Simulation summary

* rhombohedral Sr3TaO5 (R3, no. 146): DFT-r2SCAN volume per atom 16 Å³/atom
* CuGaSi2 (Cmmm): DFT-r2SCAN volume per atom 17 Å³/atom
* tetragonal Fe4CoBe20Al5 (I-4, no. 82): DFT-r2SCAN volume per atom 9 Å³/atom
* monoclinic Ba2Ni2CuN2 (C2/c, no. 15): DFT-PBEsol volume per atom 19 Å³/atom
* TcAs4 (P-1): DFT-HSE06 volume per atom 19 Å³/atom
* Cr3GaC (Pm-3m): DFT-r2SCAN volume per atom 12 Å³/atom
* InSn2Te (P-3m1): r²SCAN+rVV10 volume per atom 36 Å³/atom
* tetragonal MnFe4Al3 (I4/mmm, no. 139): DFT-r2SCAN volume per atom 13 Å³/atom
* BaSrI4 (P21/m): DFT-r2SCAN volume per atom 42 Å³/atom
* GeS (P213): DFT-r2SCAN volume per atom 23 Å³/atom [measured: GeS (Pnma): volume 20.48 Å³/atom (diffraction)]
* In6B (Cm): DFT-r2SCAN volume per atom 26 Å³/atom
* orthorhombic Cu3ZnSi4O12 (Pmn21, no. 31): r²SCAN+U volume per atom 12 Å³/atom
* monoclinic Cu(OH)Br (P21/c, no. 14): HSE06+D3 volume per atom 14 Å³/atom
* chalcopyrite BeSiN2: DFT-r2SCAN volume per atom 8 Å³/atom [measured: BeSiN2 (Pna21): volume 8.36 Å³/atom (diffraction)]
* monoclinic Au2P11 (C2/m, no. 12), NSP calculation: r²SCAN+rVV10 volume per atom 20 Å³/atom
* CaFe2(CO3)4 (R-3): r²SCAN+U volume per atom 11 Å³/atom